Simulation summary

Zn4OTe3 (P-43m) (-1.5% biaxial strain in the (001) plane) was studied in AM05, where its volume equals 23.0 Å³/atom.
ZnAgSr2 (Amm2, No. 38) was studied in DFT-LDA, where its volume equals 28.7 Å³/atom.
SnAg2BaS3Se (P1, No. 1) was studied in r²SCAN, where its volume equals 26.2 Å³/atom.
half-Heusler RhTiSb was studied in r²SCAN, where its volume equals 19.0 Å³/atom.
TiRb2Cl2I4 (C2/m, No. 12) was studied in r²SCAN, where its volume equals 36.9 Å³/atom.
Ti6O (P-31m) (-2% uniaxial strain along [11-20]) was studied in GFN1-xTB (tight binding), where its volume equals 15.7 Å³/atom. In experiments on unstrained Ti6O (P-31m), the volume is 15.43 Å³/atom (diffraction).
Within r2SCAN+D3(BJ), GaAu2Y3 (P4/mmm, No. 123) is found to have a volume of 22.6 Å³/atom.
Within GGA-PBEsol, Al9Nb2W (Fmmm, No. 69) is found to have a volume of 15.4 Å³/atom.